First-principles data

r2SCAN gives Ni3N (P6322) an E_f of 0.03 eV per atom. PET-MAD-S 1.6 (machine-learned potential) predicts that AuAg2Cd (P-3m1, no. 164) has an E_f of -0.04 eV per atom. PET-OMAD-S (machine-learned potential) gives AlIn2P2As (I-4m2, no. 119) an E_f of -0.30 eV per atom. PBE gives Sn2ZnO3 (P-3m1, no. 164) (remark: doubtful: it includes the strain energy of another functional's geometry) an E_f of -0.82 eV per atom. PBEsol gives delafossite CuGaO2 (R-3m, no. 166) an E_f of -1.41 eV per atom. r2SCAN+SOC gives TiIn2 (I4/mmm) an E_f of -0.06 eV per atom. PET-OMAD-S (machine-learned potential) predicts that TiAl2 (Cmcm, no. 63) has an E_f of -0.36 eV per atom. SCAN predicts that AlB3P4 (P-43m, no. 215) (remark: doubtful: it includes the strain energy of another functional's geometry) has an E_f of -0.29 eV per atom. PBEsol gives CuAu-type NbIr an E_f of -0.53 eV per atom. When ZnTe (F-43m) is measured, the formation enthalpy is -119.3 kJ/mol (298 K). LDA gives ZnTe (R3m, no. 160) an E_f of -0.38 eV per atom. PBEsol predicts that ZrWSi2 (P-6m2, no. 187) has an E_f of -0.25 eV per atom. r2SCAN+rVV10 gives ZrHfC2 (P-6m2) (remark: doubtful: it includes the strain energy of another functional's geometry) an E_f of -0.85 eV per atom. rSCAN gives TiNiGe half-Heusler an E_f of -0.75 eV per atom. LDA gives ordered InP0.5As0.5 (R-3m, no. 166) an E_f of -0.05 eV per atom. SCAN predicts that YScIn2N4 (P4mm, no. 99) (remark: doubtful: it includes the strain energy of another functional's geometry) has an E_f of -0.96 eV per atom. PBE gives WSiC2 (P63mc, no. 186) (remark: doubtful: it includes the strain energy of another functional's geometry) an E_f of 0.29 eV per atom. Experimentally, Li3In2 (R-3m) has a formation enthalpy of -130.5 kJ/mol (298 K, solution calorimetry in liquid tin). PET-OMAD-S (machine-learned potential) predicts that Li3In2 (R-3m) has an E_f of -0.33 eV per atom. MACE-MPA-0 (machine-learned potential) predicts that TaW2 (I4/mmm) has an E_f of -0.10 eV per atom. r2SCAN gives ZrNbMoC2 (R3m) an E_f of -0.61 eV per atom. PET-OMAD-S (machine-learned potential) gives ordered Ga0.5Sc0.25In0.25N (P4mm, no. 99) an E_f of -0.52 eV per atom. LDA gives Ag3Rh (Pm-3m) an E_f of 0.23 eV per atom. MACE-MPA-0 (machine-learned potential) predicts that Ga2BAs2Sb (I-4m2) has an E_f of 0.02 eV per atom. SevenNet-l3i5 (machine-learned potential) gives CrPb2 (P6222) an E_f of 0.47 eV per atom. PET-OMAD-S (machine-learned potential) gives NaSbTe2 (R-3m, no. 166) an E_f of -0.43 eV per atom. PET-OMAD-S (machine-learned potential) gives TlGaPAs (R3m, no. 160) an E_f of -0.05 eV per atom. PET-OMAD-S (machine-learned potential) gives W2AgPt (Pmm2) an E_f of 0.23 eV per atom. PBEsol gives GaB3P4 (P-43m, no. 215) an E_f of -0.22 eV per atom. PBE predicts that YPd2Si2 (I4/mmm, no. 139) has an E_f of -0.93 eV per atom. MACE-MPA-0 (machine-learned potential) gives WVN2 (P-6m2, no. 187) an E_f of -0.62 eV per atom. PET-OMat-S (machine-learned potential) gives Al4AsP3 (P-43m) an E_f of -0.59 eV per atom. r2SCAN predicts that wurtzite SiGe (P63mc) has an E_f of 0.03 eV per atom. PBE gives Hf2VN3 (P-3m1, no. 164) (remark: doubtful: it includes the strain energy of another functional's geometry) an E_f of -1.57 eV per atom.